Q: What does LDA give for a GaRbF4(100) slab (space group I-4m2) (3.7 Å film)?
A: The electron affinity is 3.5 eV.

Q: What does vdW-DF-cx give for the (11-20) surface of wurtzite SnC (space group P63mc) (3.5 Å film, hydrogen-capped)?
A: The electron affinity is 1.6 eV.

Task: estimate the PBE+D3(BJ) result for a sheet of ordered W0.5Mo0.5SSe (space group Pm) (1 layer).
Answer: electron affinity 3.8 eV

Task: estimate the GGA-PBE result for a GaIn2AsSb2(11-20) slab (space group P3m1) (9.0 Å film).
Answer: electron affinity 3.9 eV

Q: What does GGA-PBE give for an AlGa2P3(100) slab (space group I-4m2) (7.7 Å film)?
A: The electron affinity is 4.2 eV.

Task: estimate the r²SCAN result for an ordered Mg0.2Zn0.8O(100) slab (space group I-4) (7.2 Å film).
Answer: electron affinity 4.5 eV
Experiment gives Mg0.2Zn0.8O (P63mc) an electron affinity of 3.7 eV (film, UPS and UV-vis Tauc gap).

Task: estimate the GGA-PBEsol result for an ordered PbTe0.5S0.5(110) slab (space group P4/mmm) (9.4 Å film).
Answer: electron affinity 4.2 eV

Task: estimate the LDA result for an α-quartz SiO2(0001) slab (10.9 Å film).
Answer: electron affinity 5.0 eV
When SiO2 (phase not stated) is measured, the electron affinity is 0.9 eV.

Task: estimate the LDA result for a zincblende InSb(110) slab (space group F-43m) (13.8 Å film).
Answer: electron affinity 4.1 eV
When it is measured, the electron affinity is 4.59 eV (single crystal, (110) face, photoelectric threshold minus gap).

Task: estimate the PW91 result for a rutile-type ZrO2(100) slab (12.3 Å film).
Answer: electron affinity 3.9 eV
Measurements on ZrO2 (phase not stated) find an electron affinity of 2.07 eV.

Task: estimate the GGA-PBEsol result for a quartz-type GeO2(0001) slab (9.5 Å film).
Answer: electron affinity 4.9 eV

Q: What does GGA-PBEsol give for V_Se^{×} in a sheet of Sb2Se2Te (35-atom cell)?
A: The electron affinity is 4.6 eV.